orthorhombic ordered In0.25Al0.75P0.5As0.5 (space group Cmm2, no. 35) / DFT-HSE06 / calculated minimum direct band gap: 1.989 eV
orthorhombic CrMn2Mo3V6 (space group Cmmm, no. 65) / vdW-DF-C09 (remark: doubtful: it includes the strain energy of another functional's geometry) / ΔE_mix vs. P4/mmm V2MoCr and P4/mmm V2MoMn: -6.124 meV atom⁻¹
CaSnO3 (space group R-3), -1% biaxial strain in the (0001) plane / DFT-r2SCAN / unit cell dimension a: 5.447 angstrom / cell length c: 15.44 angstrom / crystal density: 5.193 g/cc / nearest-neighbor distance averaged over all atoms: 2.092 angstrom / shortest O–neighbor distance in the first coordination shell: 2.046 angstrom / maximum first-shell O–neighbour separation r_max: 2.453 angstrom [lab value: unstrained CaSnO3 (R-3): a = 5.487, c = 15.287 Å (diffraction); unstrained CaSnO3 (perovskite type, Pnma): density 5.572 g/cm³ (X-ray cell volume)]
CaZn5O6 (space group C222) / vdW-DF-cx / calculated band gap: 1.23 eV
tetragonal CoPRh (space group P4/nmm, no. 129) / PET-OMat-S (machine-learned potential) / modulus of rigidity (Hill average): 92.57 GPa / modulus of elasticity (Hill average): 244.1 GPa / single-crystal elastic constant C11: 316.5 GPa / single-crystal elastic constant C12: 153.3 GPa / single-crystal elastic constant C13: 161.1 GPa / single-crystal elastic constant C33: 463.3 GPa
rhombohedral CaF6Mn (space group R-3, no. 148), ε_[0001] = -4.5%, uniaxial / DFT-HSE06 (remark: doubtful: two programs disagree under PBEsol) / wavenumber of the lowest-lying optical phonon at the Brillouin zone centre (negative if imaginary): 48.31 cm^-1
Rh3Sn (space group I4/mmm), -3% biaxial strain in the (100) plane / DFT-PBEsol (remark: without LO-TO splitting) / highest Γ-point phonon frequency: 247 cm^-1
monoclinic AgAl3Ti2 (space group P2/m, no. 10) / DFT-HSE06 / atomic volume: 16.1 Å³ per atom
RbKO (space group F-43m) / DFT-r2SCAN / median energy of optical transitions: 7.234 eV
tetragonal BaNi2P2 (space group I4/mmm, no. 139), under 3 GPa / DFT-r2SCAN / atomic volume: 17.7 Å³ per atom
trigonal ordered Sn0.25Ge0.625Si0.125 (space group P3m1, no. 156), ε_[0001] = -1.5%, uniaxial / DFT-r2SCAN / wavenumber of the lowest-lying optical phonon at the Brillouin zone centre (negative if imaginary): 43.22 cm^-1
monoclinic Cu3Hf2In6La (space group C2/m, no. 12) / DFT-PBEsol / atomic volume: 20.2 Å³ per atom